First-principles data

HSE06 predicts that Rh3PtGa2 [P2/m, monoclinic] (+1% (001) biaxial strain) has a calculated bandgap energy of 0.00 eV.
HSE06 predicts that Y4Ga2Al [R-3m, rhombohedral] has a calculated bandgap energy of 0.00 eV.
HSE12s gives InFeNAs [R3m, rhombohedral] a calculated bandgap energy of 0.00 eV.
GW (G₀W₀@HSE06) gives ordered Mg0.5Zn0.5BeS2 [P-42m, tetragonal] (+2% biaxial strain parallel to (001), zero out-of-plane strain) a calculated bandgap energy of 5.01 eV.
r2SCAN+D3(BJ) gives In2Al2As3N [Amm2] a calculated bandgap energy of 0.00 eV.
Experiment gives Sr2Ta2O7 (Cmcm) a band gap of 4.5 eV. DSH predicts that Sr2Ta2O7 [C2/m, monoclinic] has a calculated bandgap energy of 8.03 eV.
HSE06 gives PtPdAgSb [F-43m, cubic] a calculated bandgap energy of 0.00 eV.
optB86b-vdW gives La2Rh3Au [R-3m, rhombohedral] a calculated bandgap energy of 0.00 eV.
In the lab, unstrained NbAs2 (C2/m) shows a band gap of 0 eV (a metal, no gap). HSE06 predicts that NbAs2 [C2/m] (+3% biaxial strain in the (100) plane, other dimensions held) has a calculated bandgap energy of 0.00 eV.
HSE06 predicts that Pb3S2Br2 [C2/m, monoclinic] has a calculated bandgap energy of 2.02 eV.
HSE06+D3(BJ) gives ZrOHI [R-3m, rhombohedral] (constrained to the ThOHI lattice) a calculated bandgap energy of 3.41 eV.
HSE06@PBE predicts that NaSrP [P-62m] has a calculated bandgap energy of 2.14 eV.